Benchmark for Heusler ErPd2In

### Lattice constant a
| source | value | notes |
|---|---|---|
| measured | 6.686 Å | powder X-ray diffraction |
| DFT-PBEsol | 6.676 Å | calculated |

### Volume
| source | value | notes |
|---|---|---|
| measured | 18.63 Å³/atom | diffraction |
| DFT-PBEsol | 18.59 Å³/atom | calculated |
| r2SCAN+rVV10 | 18.49 Å³/atom | calculated |
| CHGNet 0.3.0 (machine-learned potential) | 19.4 Å³/atom | calculated |
| DFT-PBE | 19.32 Å³/atom | calculated |
| DFT-r2SCAN | 18.81 Å³/atom | calculated |